## LiNbO3-type zinc metatitanate (R3c), titanium-site manganese (MnTi), substituted fraction x = 1/8
HSE06 results
calculated widest band gap in the vicinity of the Fermi level: 3.408 eV
calculated electronic gap between occupied and empty levels: 3.408 eV
total spin moment per cell: 3 μB
maximum local spin moment: 2.736 μB
experimental value: undoped ZnTiO3 (R-3): band gap 3.06 eV

## K4OBr2 (I4/mmm)
HSE06 results
calculated widest band gap in the vicinity of the Fermi level: 2.191 eV
calculated electronic gap between occupied and empty levels: 2.191 eV

## ZrHf2SiC4 (P3m1)
DD-RSH-CAM results
calculated widest band gap in the vicinity of the Fermi level: 1.678 eV
calculated electronic gap between occupied and empty levels: 1.678 eV

## ordered Mg0.25Zn0.75WO4 (P2), neutral oxygen-site vacancy (VO) (site 1 of 8), 24 atoms per supercell
M08-HX results
remark: doubtful
calculated widest band gap in the vicinity of the Fermi level: 3.878 eV

## MgAg2SnSe4 (magnesium silver tin selenide) (I-42m), silver-site lead (PbAg), substituted fraction x = 1/10
HSE06 results
calculated widest band gap in the vicinity of the Fermi level: 1.061 eV
calculated electronic gap between occupied and empty levels: 0.000 eV

## LiAgAl2S4 (lithium silver aluminum sulfide) (I-42m), neutral aluminum-on-silver antisite (AlAg), 40 atoms per supercell
LAK results
calculated widest band gap in the vicinity of the Fermi level: 1.976 eV
calculated electronic gap between occupied and empty levels: 1.121 eV

## defect chalcopyrite manganese gallium selenide, gallium-site germanium (GeGa) (site 2 of 2), dopant: Ge, 10%
HSE06 results
calculated widest band gap in the vicinity of the Fermi level: 1.054 eV
calculated electronic gap between occupied and empty levels: 0.933 eV
total spin moment per cell: 24 μB
maximum local spin moment: 4.472 μB
experimental value: MnGa2Se4 (I-4): optical gap 2.5 eV (at 298 K, from a Tauc plot of absorption, on a single crystal)

## stannite Cu2ZnGeS4 (I-42m), As substituting for Ge, 1 in 5
HSE06 results
calculated widest band gap in the vicinity of the Fermi level: 0.603 eV
calculated electronic gap between occupied and empty levels: 0.601 eV
total spin moment per cell: 1 μB
maximum local spin moment: 0.137 μB
experimental value: undoped Cu2ZnGeS4 (stannite, I-42m): band gap 2.25 eV (300 K, direct)

## Ga4B2As3Sb3 (P3m1), gallium-site tin (SnGa) (site 2 of 4), dopant: Sn, 8.33%
HSE06 results
calculated widest band gap in the vicinity of the Fermi level: 0.230 eV
calculated electronic gap between occupied and empty levels: 0.000 eV

## Zn2CdSeTe2 (I-4m2), neutral zinc-site vacancy (VZn), 30 atoms per supercell
PBEsol results
calculated widest band gap in the vicinity of the Fermi level: 0.882 eV
calculated electronic gap between occupied and empty levels: 0.000 eV

## gamma-gallium selenide (R3m), selenium-site silicon (SiSe) (site 2 of 2), substituted fraction x = 1/14
HSE06+D3(BJ) results
remark: doubtful
calculated widest band gap in the vicinity of the Fermi level: 0.625 eV
experimental value: undoped GaSe (R3m): band gap 2.0 eV

## MgSc2MoO6 (magnesium scandium molybdenum oxide) (R3), magnesium-site bismuth (BiMg), substituted fraction x = 1/4
HSE06 results
remark: doubtful: the cell isn't fully relaxed
calculated widest band gap in the vicinity of the Fermi level: 1.714 eV
calculated electronic gap between occupied and empty levels: 1.714 eV
total spin moment per cell: 9 μB
maximum local spin moment: 1.857 μB

## K2As3 (potassium arsenide) (Fmmm)
HSE06 results
calculated widest band gap in the vicinity of the Fermi level: 0.913 eV
calculated electronic gap between occupied and empty levels: 0.913 eV

## K3GeSe3 (C2/m), neutral fluorine interstitial defect (F_i), 28 atoms per supercell
HSE06 results
calculated widest band gap in the vicinity of the Fermi level: 1.803 eV
calculated electronic gap between occupied and empty levels: 0.855 eV
total spin moment per cell: 1 μB
maximum local spin moment: 0.296 μB

## ordered AlP0.5As0.25Sb0.25 (I-4), neutral arsenic-on-antimony antisite (AsSb), 40 atoms per supercell
HSE06 results
calculated widest band gap in the vicinity of the Fermi level: 1.909 eV
calculated electronic gap between occupied and empty levels: 1.909 eV

## ordered SnS1.5Te0.5, tin-site bismuth (BiSn) (next to 4 S and 2 Te) in a sheet, substituted fraction x = 1/12
PBEsol results
remark: doubtful: the moment doesn't fit the electron count, so bands are partly filled on this k-mesh
calculated widest band gap in the vicinity of the Fermi level: 0.567 eV
calculated electronic gap between occupied and empty levels: 0.000 eV

## Ga3Al3PAs5 (P1), neutral Al interstitial, 24-atom cell
r2SCAN results
calculated widest band gap in the vicinity of the Fermi level: 0.543 eV
calculated electronic gap between occupied and empty levels: 0.000 eV

## alpha-cesium tetraiodocadmate (P2_1/m)
HSE06 results
calculated widest band gap in the vicinity of the Fermi level: 3.879 eV
calculated electronic gap between occupied and empty levels: 3.879 eV

## Pb2Sn2S3Se (R-3m), Bi substituting for Pb, 1 in 8
HSE06 results
calculated widest band gap in the vicinity of the Fermi level: 0.512 eV
calculated electronic gap between occupied and empty levels: 0.000 eV

## cubic La2O3 (Ia-3), Sr substituting for La (site 1 of 2), 1 in 16
HSE06 results
calculated widest band gap in the vicinity of the Fermi level: 4.909 eV
calculated electronic gap between occupied and empty levels: 0.000 eV
experimental value: La2O3 (C-form, Ia-3): optical gap 5.6 eV (film, onset of strong absorption, UV absorption edge)

## Ba2TaN3 (barium tantalum nitride) (C2/c), nitrogen-site arsenic (AsN) (site 1 of 4), substituted fraction x = 1/12
HSE06 results
calculated widest band gap in the vicinity of the Fermi level: 2.353 eV
calculated electronic gap between occupied and empty levels: 2.353 eV

## silica (SiO2) (C2/m)
evGW0@PBEsol results
calculated widest band gap in the vicinity of the Fermi level: 9.224 eV
calculated electronic gap between occupied and empty levels: 9.224 eV
experimental value: SiO2 (phase not stated): band gap 9.0 eV (indirect)

## rhombohedral bismuth selenide (R-3m), bismuth-site scandium (ScBi), dopant: Sc, 25%
rVV10 results
calculated widest band gap in the vicinity of the Fermi level: 0.510 eV
calculated electronic gap between occupied and empty levels: 0.510 eV
experimental value: undoped Bi2Se3 (quintuple-layer structure, R-3m): band gap 0.3 eV (ARPES)

## Al4B2As3Sb3 (Cm)
HSE06 results
calculated widest band gap in the vicinity of the Fermi level: 0.937 eV
calculated electronic gap between occupied and empty levels: 0.937 eV

## Al2SSe2 (I4_1md), sulfur-site tellurium (TeS), substituted fraction x = 1/6
HSE12 results
calculated widest band gap in the vicinity of the Fermi level: 3.621 eV
calculated electronic gap between occupied and empty levels: 3.621 eV

## NaLaHf2O6 (sodium lanthanum hafnium oxide) (Imm2), neutral lanthanum-on-hafnium antisite (LaHf), 30 atoms per supercell
HSE06 results
calculated widest band gap in the vicinity of the Fermi level: 3.554 eV
calculated electronic gap between occupied and empty levels: 1.873 eV
total spin moment per cell: 1 μB
maximum local spin moment: 0.538 μB

## ordered ZnS0.25Se0.5Te0.25 (R3m), sulfur-site arsenic (AsS), substituted fraction x = 1/4
r2SCAN results
calculated widest band gap in the vicinity of the Fermi level: 1.307 eV
calculated electronic gap between occupied and empty levels: 0.000 eV

## FeSO4 (Pnma)
PBEsol0 results
calculated widest band gap in the vicinity of the Fermi level: 4.632 eV
calculated electronic gap between occupied and empty levels: 4.632 eV
maximum local spin moment: 3.565 μB
experimental value: FeSO4 (orthorhombic, Cmcm): ordered moment 4.1 μB (for Fe, 4.2 K)

## elpasolite-type FeLiK2F6, neutral lithium-on-iron antisite (LiFe), 40 atoms per supercell
LDA+U results
calculated widest band gap in the vicinity of the Fermi level: 1.946 eV
calculated electronic gap between occupied and empty levels: 0.000 eV

## FrAg2CuSe2 (francium silver copper selenide) (C2/m), neutral francium-site vacancy (VFr), 24 atoms per supercell
HSE06 results
calculated widest band gap in the vicinity of the Fermi level: 2.792 eV
calculated electronic gap between occupied and empty levels: 0.000 eV

## Mg3Zn4O7 (magnesium zinc oxide) (Imm2), oxygen-site nitrogen (NO) (site 4 of 4), substituted fraction x = 1/14
DD-r²SCANH results
remark: doubtful
calculated widest band gap in the vicinity of the Fermi level: 3.403 eV

## β-indium monoselenide
HSE06 results
calculated widest band gap in the vicinity of the Fermi level: 1.260 eV
calculated electronic gap between occupied and empty levels: 1.260 eV
experimental value: band gap 1.27 eV (300 K, optical absorption)